Computed values

LDA run on cubic LiSrIrH6 (No. 216) finished: theoretical smallest direct band-gap energy E_g,dir = 3.23 eV
HSE06 run on hexagonal LiNb3O8 (lithium triniobate) (No. 189) finished: theoretical smallest direct band-gap energy E_g,dir = 3.71 eV, volumetric mass density = 5.24 g/cc, decomposition energy ΔE_d (compound minus competing phases) = 76 meV per atom [measured: LiNb3O8 (P21/c): band gap = 3.76 eV (powder, diffuse reflectance)]
HSE06 run on rhombohedral Cs2Te4O9 (cesium tetratellurite) (No. 160) finished: theoretical smallest direct band-gap energy E_g,dir = 2.21 eV
HSE06+D3 run on hexagonal BaH2 (barium dihydride) (No. 194) finished: theoretical smallest direct band-gap energy E_g,dir = 2.69 eV, volumetric mass density = 4.21 g/cc, decomposition energy ΔE_d (compound minus competing phases) = 148 meV per atom [measured: BaH2 (Pnma): density = 4.21 g/cm³ (273 K, printed as specific gravity)]
PBE0 run on triclinic Na2CaZrO4 (No. 1) finished: theoretical smallest direct band-gap energy E_g,dir = 6.09 eV, volumetric mass density = 3.89 g/cc
HSE06 run on rhombohedral SrCS3 (No. 161) finished: theoretical smallest direct band-gap energy E_g,dir = 2.03 eV
HSE06 run on monoclinic WS4 (No. 8) finished: theoretical smallest direct band-gap energy E_g,dir = 1.89 eV
HSE06 run on hexagonal LiSrP (No. 187) finished: theoretical smallest direct band-gap energy E_g,dir = 1.76 eV
HSE06 run on monoclinic Li4Sr3Si2N6 (No. 12) finished: theoretical smallest direct band-gap energy E_g,dir = 3.24 eV
HSE06 run on cubic RbBH4 (rubidium tetrahydroborate) (No. 216) finished: theoretical smallest direct band-gap energy E_g,dir = 7.19 eV
r2SCAN run on tetragonal Li2(BF4)(BH4) (No. 122) finished: theoretical smallest direct band-gap energy E_g,dir = 7.48 eV
HSE06 run on rhombohedral ScInBr6 (No. 146) finished: theoretical smallest direct band-gap energy E_g,dir = 3.78 eV
HSE06 run on LiBaAs (P63/mmc) finished: theoretical smallest direct band-gap energy E_g,dir = 1.55 eV
HSE06 run on double perovskite Ba2InSbO6 finished: theoretical smallest direct band-gap energy E_g,dir = 2.62 eV
HSE06 run on hexagonal NaHg2O2Br (No. 180) finished: theoretical smallest direct band-gap energy E_g,dir = 3.21 eV
HSE06 run on NaBP2O7 (P21/c) finished: theoretical smallest direct band-gap energy E_g,dir = 8.13 eV
HSE06 run on orthorhombic SrCdZnO3 (No. 63) finished: theoretical smallest direct band-gap energy E_g,dir = 2.78 eV
HSE06 run on SeO2 (Ama2) finished: theoretical smallest direct band-gap energy E_g,dir = 5.57 eV
HSE06 run on tetragonal TlGaTe2 (thallium gallium ditelluride) (No. 140) finished: theoretical smallest direct band-gap energy E_g,dir = 0.90 eV
HSE06 run on YAl3C3 (R3m) finished: theoretical smallest direct band-gap energy E_g,dir = 1.93 eV
r2SCAN run on zircon scandium orthovanadate finished: theoretical smallest direct band-gap energy E_g,dir = 3.02 eV [measured: optical gap = 3.49 eV (77 K, lowest band of the luminescence excitation spectrum)]
HSE06 run on monoclinic MgIn2Se4 (magnesium indium selenide) (No. 11) finished: theoretical smallest direct band-gap energy E_g,dir = 1.91 eV
HSE06 run on orthorhombic K3Ba3AsP2 (No. 44) finished: theoretical smallest direct band-gap energy E_g,dir = 1.90 eV
r2SCAN run on cubic LiTcO4 (lithium pertechnetate) (No. 227) finished: theoretical smallest direct band-gap energy E_g,dir = 3.64 eV